First-principles data

Experimentally, unstrained CoCl2 (rhombohedral, R-3m) has an ordered moment of 3.1 μB (for Co, neutron diffraction). With B3LYP, we obtain for CdCl2-type cobalt dichloride in R-3m, #166 (uniaxial strain ε = +1.6% along [11-20]) a largest spin moment on one atom of 2.645 μB.
Calculations on Ti5Si3C in P63/mcm (+1.5% biaxial strain in the (0001) plane) with CHGNet 0.3.0 (machine-learned potential) yield a volume of 14.3 Å³/atom.
With PET-OMAD-S (machine-learned potential), we obtain for zinc-blende cobalt mononitride (uniaxial strain ε = -3.6% along [111]) a lowest optical phonon at the zone centre (negative if imaginary) of 617.0 cm⁻¹.
Calculations on HfZr in Cmmm with GGA-PBE yield a volume of 22.6 Å³/atom.
With PET-OMat-S (machine-learned potential), we obtain for TiMoRh3Co3 in P4mm, #99 a volume of 12.9 Å³/atom.
Experimentally, unstrained Sb2Se2Te (R3m) has a volume of 28.79 Å³/atom (diffraction). With PET-OMat-S+D3(BJ) (machine-learned potential), we obtain for Sb2Se2Te in R3m, #160 ((0001)-plane biaxial strain: -1%) a volume of 28.0 Å³/atom.
With LDA, we obtain for HfMo2ReS8 in P3m1, #156 (remark: doubtful: it includes the strain energy of another functional's geometry) an energy of formation of -1.16 eV/atom.
With rSCAN, we obtain for Fe2InSb in P-6m2, #187 a net moment of 1.22 μB/atom.
With GGA-PBEsol, we obtain for full-Heusler TiRu2Al an energy of formation of -0.73 eV/atom.
With PET-MAD-S 1.6+D3(BJ) (machine-learned potential), we obtain for Cd2Be2S3Se in Pmm2, #25 a shear modulus (Hill average) of 28.45 GPa, a Young's modulus (Hill average) of 75.63 GPa, a Poisson's ratio (Hill average) of 0.329, a longitudinal speed of sound in a polycrystal of 5.040 km/s, a transverse speed of sound in a polycrystal of 2.543 km/s and an elastic Debye temperature of 314.2 K.
Experimentally, BaSnS2 (P21/c) has a = 6.092, b = 12.162, c = 6.246 Å (monoclinic, P21/c setting, powder XRD, on the paper's own axes) and a density of 4.65 g/cm³ (monoclinic, calculated from X-ray cell). Calculations on BaSnS2 in P21/c with r²SCAN yield a lattice constant a of 6.140 Å, a lattice constant b of 12.32 Å, a lattice constant c of 6.312 Å, a density of 4.481 g/cm³, a mean distance to the nearest neighbour of 2.710 Å and a β of the conventional cell of 96.29 °.
Calculations on ZrWAg2S4 in P3m1, #156 with PBE+D3(BJ) (remark: without LO-TO splitting) yield a top optical phonon of 425 cm-1.
Calculations on BaAg3Ga4 in P4/mmm, #123 with RPBE yield an energy of formation of -0.19 eV/atom.
With MACE-MPA-0 (machine-learned potential), we obtain for TlNaH2O2 in Pm, #6 (remark: doubtful: it relaxed to a cell whose proportions differ from the given one's by over 8%) a lowest optical phonon at the zone centre (negative if imaginary) of 61.35 cm⁻¹.
With GGA-PBE, we obtain for Mg2Ni3P in R-3m, #166 (uniaxial strain ε = +1% along [0001]) a density of states within about 0.2 eV of the Fermi level of 0.524 states/eV per atom, an energy relative to the unstrained cell of 0.877 meV/atom and a uniaxial stress, positive in tension of 2.272 GPa.
Calculations on MgBe2N2 in P-3m1, #164 with CHGNet 0.3.0 (machine-learned potential) yield an elastic constant C44 of 95.81 GPa, a Poisson's ratio (Hill average) of 0.271, a longitudinal speed of sound in a polycrystal of 10.07 km/s, a transverse speed of sound in a polycrystal of 5.644 km/s and an elastic Debye temperature of 945.5 K.